Computed values

Formula, Symmetry, Case, Method, Remark, Valence band maximum below the vacuum level [eV], lab value
BAs, Fmm2, "sheet, 4 layers", rVV10, -, 4.68, -
argutite (GeO2), -, "(100) face, 11.2 Å thick film", revPBE, -, 8.16, -
rhombohedral ordered Mo0.75W0.25SSe, "R3m, no. 160", "freestanding sheet, 2-layer", rVV10, doubtful, 4.60, -
rhombohedral GeSb2Te4, "R3m, no. 160", "freestanding sheet, 1 layer thick", rev-vdW-DF2, doubtful, 4.74, -
tetragonal Ge2CO2, "I-4m2, no. 119", "freestanding sheet, 1 layer thick", PBE+D3, -, 7.63, -
cubic GeTe, Fm-3m, "(100) surface, 12.0 Å film", r²SCAN, doubtful: the cell's symmetry or starting geometry may have kept it from a lower structure, 4.18, -
ordered SnSe1.5S0.5, -, "substitutional gallium on the tin site (GaSn) (next to 6 Se) in a sheet, substitution level 1/12", HSE, -, 6.57, -
WTe2, -, freestanding sheet, HSE06@PBE, -, 4.72, -
t-HfO2(100) slab, -, 9.0 Å thick film, revPBE, -, 4.79, -
cubic NaO3Br(001) slab, "P213, no. 198", 6.7 Å thick film, GGA-PBE, -, 6.46, -
4H-SiC(10-10) slab, -, 8.0 Å film with H-terminated surfaces, r²SCAN, -, 5.21, -
orthorhombic ordered AlP0.6As0.4(100) slab, "Imm2, no. 44", 5.9 Å thick film, PBE+D3(BJ), -, 5.30, -
monoclinic HfSe2(001) slab, "P21/c, no. 14", 13.2 Å thick film, GGA-PBE, -, 5.42, -
ordered In0.5Ga0.5N, -, "(11-20) surface slab, thickness ≈ 8 Å, indices referred to the ordered cell", PBE0@PBE, -, 6.50, -
rhombohedral ScTlSe2(11-20) slab, "R-3m, no. 166", 3.9 Å thick film, LAK, -, 5.82, -
orthorhombic TiSiO4(100) slab, "Cmmm, no. 65", 15.6 Å thick film, HSE03, -, 8.46, -
1T-HfS2, -, "freestanding sheet, 2-layer", optB88-vdW, -, 6.74, -
rhombohedral Bi2Te2Se, "R-3m, no. 166", "freestanding sheet, 1 layer thick", PBE+D4, -, 5.27, -
β-HgS(110) slab, "F-43m, no. 216", 6.2 Å thick film, GGA-PBEsol, -, 5.51, HgS (phase not stated): ionisation energy = 5.9 eV (photoelectric threshold)
orthorhombic BaH2(001) slab, -, 11.6 Å thick film, GGA-PBEsol, -, 3.65, -
monoclinic ordered W0.25Mo0.75S2, "Pm, no. 6", "freestanding sheet, 2-layer", PBE+D3(BJ), doubtful, 5.30, -
monoclinic Ga3AlN3P(010) slab, "Cm, no. 8", 6.7 Å thick film, rev-vdW-DF2, -, 5.53, -
anosovite-type Ta3N5(001) slab, -, 20.7 Å thick film, GGA-PBE, -, 4.80, "Ta3N5 (orthorhombic, Cmcm): ionisation energy = 6.2 eV (nanostructure, UPS)"
CsCl, -, "(110) film, about 14 Å thick", LDA, -, 5.33, -
ordered Hf0.5Ti0.5O2, -, "(001) surface slab, film thickness ~7 Å, plane indexed on the ordered lattice, Se replacing the outermost O atoms", GGA-PBEsol, -, 6.05, -
zinc-blende GaAs, F-43m, "(110) surface, 6.0 Å film", PBE+SOC, -, 4.89, "ionisation energy = 5.4 eV (single crystal, (110) face, cleaved surface, photoelectric yield spectra)"
monoclinic MoSeS, "Pm, no. 6", "freestanding sheet, 2-layer", GGA-PBEsol, doubtful, 5.07, -
monoclinic Ga2AlP2As(010) slab, "Cm, no. 8", 7.8 Å thick film, LDA, -, 5.45, -
Mg2SSe, R3m, "(11-20) surface, 8.3 Å film", PBEsol+D3(BJ), -, 6.20, -
monoclinic Pt3S2Se4, "C2/m, no. 12", "freestanding sheet, 1 layer thick", rev-vdW-DF2, -, 5.90, -
monoclinic SnSSe, "C2/m, no. 12", "freestanding sheet, 1 layer thick", HSE, -, 6.68, -
AlN, -, "(001) surface slab, slab thickness of about 8 Å", rSCAN, -, 5.03, -